First-principles data

SrTeO3 (space group P2_1/m, #11) by HSE06 -> V/N 16.7 Å^3/atom; vs experiment: SrTeO3 (C2): volume 17.89 Å³/atom (295 K, diffraction)
La4Sb3Cl (space group I4/mmm, #139) by r²SCAN+rVV10 -> V/N 32.8 Å^3/atom
YAP (YAlO3) by HSE06 -> V/N 10.1 Å^3/atom; vs experiment: YAlO3 (P63/mmc): volume 12.34 Å³/atom (diffraction)
Ba3ZrTi2O9 (space group P6_3/mmc, #194) by r²SCAN -> V/N 14.0 Å^3/atom
Zr15MnSi16 (space group C2, #5) by r²SCAN -> V/N 17.5 Å^3/atom
BaBe(PO4)F (space group Cc, #9) by r²SCAN -> V/N 12.4 Å^3/atom; vs experiment: BaBe(PO4)F (P1): volume 12.49 Å³/atom (diffraction)
Cu2GeTe3 (space group Cc, #9) by r²SCAN+rVV10 -> V/N 26.4 Å^3/atom
K2CuNbSe4 (space group Fddd) by r²SCANh -> V/N 29.5 Å^3/atom
Gd7Ni8AlO16 (space group P-1, #2) by HSE06 -> V/N 15.2 Å^3/atom
Nb5W4 (space group P-3m1) by r²SCAN -> V/N 16.9 Å^3/atom
Zn3TeSe2 (space group Cc, #9) by HSE06+D3 -> V/N 23.9 Å^3/atom
ScTeSe4 (space group C2/m) by r²SCAN+rVV10 -> V/N 25.9 Å^3/atom
Pr3NSe3 (space group Pnma, #62) by r²SCAN+rVV10 -> V/N 25.8 Å^3/atom
Cu3NbSe2S2 (space group Cmm2, #35) by HSE06+D3 -> V/N 20.6 Å^3/atom
Ga3O3N (space group Imm2, #44) by r²SCAN -> V/N 10.2 Å^3/atom
Cd8Zn8OSe7S8 (space group P1, #1) by r²SCAN -> V/N 23.0 Å^3/atom